Computed values

## alpha-dilithium oxide, -1.6% equibiaxial strain in (111)
PBEsol results
static dielectric constant: 7.0
lab value: unstrained Li2O (Fm-3m): static permittivity = 8.1 (single crystal, 298 K)

## LiSbTe₂ in No. 160
PBE results
formation energy: -0.35 eV per atom

## BAlN₂ in No. 115, -1.5% equibiaxial strain in (001)
HSE06@PBE results
theoretical band gap: 4.58 eV

## rock-salt sodium bromide in No. 225, +4.5% equibiaxial strain in (001)
PET-OMat-S (machine-learned potential) results
remark: without LO-TO splitting
highest zone-center phonon: 148 cm⁻¹
lab value: NaBr (Fm-3m): highest zone-centre phonon = 135 cm⁻¹ (film, far-infrared transmission)